Computed values

sodium cadmium indium sulfide (NaCd₂InS₄) in I4̄2m by PBEsol => volume 25.6 A^3/atom
CdIn2O4 in P-42m by optB88-vdW (remark: doubtful: it includes the strain energy of another functional's geometry) => formation energy from the elements -1.33 eV per atom
ZnV2O4 in I41/amd, +1% biaxial strain in the (001) plane by SOGGA => D(E) averaged from about 0.4 eV below to about 0.4 eV above EF 0.642 states/eV per atom, maximum spin magnetic moment on a single atom 1.530 μ_B [experiment: unstrained ZnV2O4 (I41/amd): ordered moment = 0.65 μB (for V, 1.8 K, neutron powder diffraction)]
Co1 Hf3 S1 Se1 Ti3 in P6̄ by LDA => formation energy from the elements -0.87 eV per atom
Ca1 Mn2 N1 P1 in Cmcm by HSE06 => maximum spin magnetic moment on a single atom 2.845 μ_B
CoSn₂ intermetallic in I4/mcm, -2.25% uniaxial strain along [001] by r²SCAN => mean strain normal to the load axis 0.509 %
Pd2AgAuZn in Cmcm by AM05 => D(E) averaged from about 0.2 eV below to about 0.2 eV above EF 0.286 states/eV per atom
ZrCo₅ intermetallic in Cmmm by PBEsol => formation energy from the elements -0.09 eV per atom